Calculated properties

Task: estimate the DFT-PBEsol result for Hf$_4$TiAl$_3$ [Fmmm, No. 69] (under biaxial strain of +3% in the (001) plane).
Answer: density of states within about 0.2 eV of the Fermi level 0.977 states/eV per atom, energy relative to the unstrained cell 16.10 meV/atom and mean in-plane stress, positive in tension 5.081 GPa

Q: What does DFT-r2SCAN give for PbRu$_2$S$_6$ [P-31m, No. 162]?
A: The energy of formation is -0.37 eV/atom.

Q: What does mBEEF give for MgGeAs2 [I-42d]?
A: The volume is 24.7 Å³/atom.

Q: What does MACE-MPA-0 (machine-learned potential) give for post-aragonite strontium carbonate [Pmmn, No. 59]?
A: The volume is 12.3 Å³/atom.
Experimentally, SrCO3 (Pnma) has a volume of 12.84 Å³/atom (diffraction).

Q: What does MACE-MPA-0 (machine-learned potential) give for anatase-type zirconia [I4$_1$/amd, No. 141]?
A: The volume is 15.0 Å³/atom.
In experiments on ZrO2 (P21/c), the volume is 11.72 Å³/atom (diffraction).

Task: estimate the SevenNet-l3i5+D3(BJ) (machine-learned potential) result for RbYO2 [R-3m].
Answer: volume 17.2 Å³/atom

Q: What does CAM-B3LYP give for NaIn$_2$Br$_3$ [C2/m, No. 12] (C2 ordered phase, 50% dissimilar pairs) (remark: doubtful: it includes the strain energy of another functional's geometry)?
A: The energy relative to the Immm order is -0.282 meV/atom.

Task: estimate the DFT-r2SCAN result for tantalum phosphide (TaP) [I4$_1$md, No. 109] (under biaxial strain of +1.5% in the (100) plane).
Answer: reflectance at 589 nm 46.65 %, refractive index at 589 nm 4.028, refractive index at 193 nm 2.466 and extinction coefficient at 193 nm 2.591

Task: estimate the SOGGA11 result for YFeC2 [Amm2].
Answer: volume 12.4 Å³/atom

Q: What does HSE12s give for bcc silver (uniaxial strain ∥ [001]: +1.2%)?
A: The calculated band gap is 0.00 eV.
As measured, unstrained Ag (Fm-3m) has a band gap of 0 eV (a metal, no gap).

Task: estimate the DFT-HSE06 result for CoCuIn [I4mm].
Answer: elastic Debye temperature 318.5 K

Task: estimate the PET-OMat-S (machine-learned potential) result for Ta2Ir5Co [Amm2].
Answer: shear modulus (Hill average) 147.5 GPa, Young's modulus (Hill average) 379.7 GPa, Poisson's ratio (Hill average) 0.287, longitudinal speed of sound in a polycrystal 5.035 km/s, transverse speed of sound in a polycrystal 2.750 km/s and elastic Debye temperature 372.6 K

Task: estimate the DFT-HSE06 result for CrAl3 [I4/mmm] (-2% uniaxial strain along [001]) (remark: not the ground state).
Answer: net moment 0.68 μB/atom

Q: What does DFT (LDA) give for Ga4N2AsSb [P3m1]?
A: The volume is 16.8 Å³/atom.

Task: estimate the DFT-r2SCAN result for V$_3$Hf$_2$Ta$_3$C$_8$ [P2/m, No. 10].
Answer: bulk modulus 300 GPa

Task: estimate the DFT-PBEsol result for CuSiBiS [R3m, No. 160].
Answer: energy of formation -0.05 eV/atom

Task: estimate the HISS result for MgErCu$_2$ [Fm-3m, No. 225] (remark: not the ground state).
Answer: density of states within about 0.2 eV of the Fermi level 2.143 states/eV per atom, spin polarisation near the Fermi level -72.33 % and largest spin moment on one atom 2.901 μB

Task: estimate the DFT-HSE06 result for MgHg$_2$STe$_2$ [Cm, No. 8] (pressure: 0.5 GPa).
Answer: calculated band gap 0.87 eV

Task: estimate the DFT-HSE06 result for ZnMgAsO$_4$F [C2/c, No. 15].
Answer: energy of formation -2.01 eV/atom

Q: What does rVV10 give for C16H8O3 [P212121]?
A: The mean electron mass is 2.12 m_e.

Q: What does r²SCAN+D3(BJ) give for strontium chloride (SrCl$_2$) [R-3m, No. 166]?
A: The elastic constant C33 is 16.33 GPa, the elastic constant C44 is 6.91 GPa and the Poisson's ratio (Hill average) is 0.313.
Experimentally, SrCl2 (fluorite, Fm-3m) has a Poisson's ratio of 0.313 (300 K, Hill average of single-crystal constants, pulse ultrasonic elastic constants).

Task: estimate the r²SCAN+SOC result for CdLa$_5$S$_8$ [I-4, No. 82].
Answer: volume 24.0 Å³/atom

Task: estimate the DFT-HSE06 result for Pt$_2$NbS$_6$ [C2/m, No. 12] (remark: doubtful: it includes the strain energy of another functional's geometry).
Answer: energy of formation -0.54 eV/atom

Task: estimate the DFT-r2SCAN result for TaMnGaC [P-6m2, No. 187].
Answer: net moment 0.76 μB/atom

Task: estimate the DFT-HSE06 result for ordered Mg$_{0.2}$Cd$_{0.4}$Hg$_{0.4}$S [R3m, No. 160] (pressure: 2 GPa).
Answer: calculated smallest direct gap 1.487 eV

Q: What does DFT-PBEsol give for LaTiNbO$_6$ [P-31c, No. 163] (remark: doubtful)?
A: The hole mass (harmonic mean over directions) is 0.929 m_e.

Q: What does vdW-DF-cx give for SrPdP [P6$_3$/mmc, No. 194]?
A: The volume is 21.8 Å³/atom.

Q: What does SG4 give for CaPbTe2 [P4/mmm]?
A: The onset of strong absorption (10 per μm) is 1.446 eV, the reflectance at 589 nm is 61.05 %, the refractive index at 589 nm is 4.654, the extinction coefficient at 589 nm is 3.978, the refractive index at 193 nm is 1.087 and the extinction coefficient at 193 nm is 2.044.

Task: estimate the DFT-r2SCAN result for hcp titanium (+6.75% shear deformation between [0001] and [11-20]).
Answer: mean distance to the nearest neighbour 2.795 Å, shortest distance from Ti to its first shell of neighbours 2.795 Å and longest distance from Ti to its first shell of neighbours 2.955 Å

Task: estimate the DFT-r2SCAN result for Ba$_2$RuPbS$_6$ [P4/mmm, No. 123] (pressure: 3 GPa).
Answer: net moment 0.31 μB/atom

Q: What does DFT-r2SCAN give for LiMnN [Pmn2$_1$, No. 31] (lattice parameters set to LiFeN values)?
A: The density of states within about 0.2 eV of the Fermi level is 0.262 states/eV per atom, the spin polarisation near the Fermi level is 13.50 % and the largest spin moment on one atom is 1.124 μB.

Task: estimate the DFT-PBEsol result for V15Cr [Cmmm].
Answer: volume 12.8 Å³/atom